With PBE, we obtain for ScMn6P4 in P-6m2 a largest on-site spin moment of 1.980 μB.
Calculations on RbCr3TaO9 in Pmn21 with PBE+U yield a largest on-site spin moment of 2.430 μB.
When MnBr2 (trigonal, P-3m1) at ambient pressure is measured, the ordered moment is 5 μB (for Mn, 1.35 K). Calculations on manganese(II) bromide (MnBr2) in C2/m (at 1.5 GPa) with LDA yield a largest on-site spin moment of 4.671 μB.
With r2SCAN, we obtain for hexagonal gadolinium chloride (+2% uniaxial strain along [0001]) a largest on-site spin moment of 6.767 μB.
When MnPS3 (C2/m) is measured, the ordered moment is 4.43 μB (monoclinic layered, antiferromagnetic, for Mn, neutron powder diffraction). Calculations on manganese phosphorus trisulfide (MnPS3) in C2/m with PBE (remark: not the ground state) yield a largest on-site spin moment of 4.615 μB.
With PBE, we obtain for CoCrO3 in R32 a largest on-site spin moment of 2.543 μB.
Calculations on TiVO4 in Cm (-1.2% biaxial strain in the (010) plane) with PBEsol+U yield a largest on-site spin moment of 1.039 μB.
With r2SCAN, we obtain for K2MnVF8 in P2/c a largest on-site spin moment of 3.830 μB.
With PBE+U, we obtain for K3VF8 in Cmcm a largest on-site spin moment of 0.000 μB.
Calculations on Fe2HgF6 in P4_2/mnm with PBE+U yield a largest on-site spin moment of 3.780 μB.
Measurements on La2CoO4 (phase not stated) find an ordered moment of 2.9 μB (single crystal, for Co, same in both magnetic phases, not corrected for zero-point reduction, neutron diffraction). With PBEsol, we obtain for tetragonal La2CoO4 in I4/mmm (spins ferromagnetic) a largest on-site spin moment of 1.378 μB.
With LDA+U, we obtain for MnCl2 in P-3m1 (remark: not the ground state) a largest on-site spin moment of 4.561 μB.
With LDA, we obtain for Tl2VCS in P-6m2 (spins ferromagnetic) (remark: doubtful) a largest on-site spin moment of 0.000 μB.
As measured, unstrained MnCO3 (calcite, R-3c) has an ordered moment of 5 μB (for Mn). With r2SCAN, we obtain for rhodochrosite (MnCO3) in R-3c (+2% biaxial strain in the (10-10) plane, other dimensions held) a largest on-site spin moment of 4.582 μB and a mean in-plane stress σ∥ (positive = tensile) of 4.429 GPa.
Calculations on Pd2NiSn2 in I4_1/amd with PBE yield a largest on-site spin moment of 0.000 μB.
As measured, unstrained MnS2 (pyrite, Pa-3) has an ordered moment of 5 μB (for Mn). Calculations on manganese disulfide (MnS2) in Pnnm (+1.5% uniaxial strain along [100]) with AM05 yield a largest on-site spin moment of 1.086 μB, a strain energy of 2.253 meV per atom and an axial stress under uniaxial loading (tensile positive) of 3.778 GPa.
With revTPSS, we obtain for NaBiRu2O6 in P4mm (remark: doubtful) a largest on-site spin moment of 0.273 μB.
Calculations on CrMnSb2O6 in R3 with r2SCAN yield a largest on-site spin moment of 3.910 μB.
Calculations on manganese chromite (MnCr2O4) in F-43m with LDA yield a largest on-site spin moment of 4.256 μB.
Measurements on unstrained MnS (α, Fm-3m) find an ordered moment of 5 μB (for Mn, low temperature, neutron diffraction). With PBE+U, we obtain for manganese sulfide (MnS) in R-3m (-3.6% biaxial strain in the (0001) plane) a largest on-site spin moment of 4.458 μB.
Experimentally, unstrained NaNiO2 (monoclinic Jahn-Teller distorted layered structure, C2/m) has an ordered moment of 1 μB (powder, for Ni, neutron diffraction). Calculations on NaNiO2 in P21/c (+3% biaxial strain in the (001) plane) with AM05 yield a largest on-site spin moment of 0.700 μB.
Calculations on Sc2V3BiO9 in Cmc2_1 with r2SCAN yield a largest on-site spin moment of 1.770 μB.
With HSEsol, we obtain for ordered MnS0.5Te0.5 in P3m1 (remark: not the ground state) a largest on-site spin moment of 4.540 μB.
Calculations on lead chromate (PbCrO4) in P2_1/c with PBE+U yield a largest on-site spin moment of 0.000 μB.
Calculations on TiCoAs in Pnma with PBE yield a largest on-site spin moment of 0.000 μB.
With r2SCAN+rVV10, we obtain for Ni2Cu2N in P4/mmm (-0.8% uniaxial strain along [110]) a largest on-site spin moment of 0.527 μB.
With r2SCAN, we obtain for Hf3Ti2Ga3 in P6_3/mcm (+0.8% biaxial strain in the (0001) plane) a largest on-site spin moment of 0.560 μB.
Calculations on V2RhCo3 in P6_3/mmc with PBE yield a largest on-site spin moment of 0.770 μB.
Calculations on Ba3CaCo2O6 in Cm with PBE+U yield a largest on-site spin moment of 2.550 μB.
When SrFeO2 (P4/mmm) is measured, the ordered moment is 3.6 μB (for Fe, 10 K, neutron powder diffraction). Calculations on SrFeO2 in P4/mmm (spins alternating (100) planes) with LDA yield a largest on-site spin moment of 2.210 μB and an energy relative to the ferromagnetically initialized state of 110.5 meV per Fe atom.
With PBE, we obtain for a 2D sheet of ordered CrICl0.5Br1.5 (+1% biaxial strain in its plane) a largest on-site spin moment of 2.801 μB, a strain energy of 0.759 meV per atom and a mean normal membrane stress (tension positive) of 0.375 N/m.
With r2SCAN, we obtain for Sr2NiGaO5 in Ima2 a largest on-site spin moment of 1.250 μB.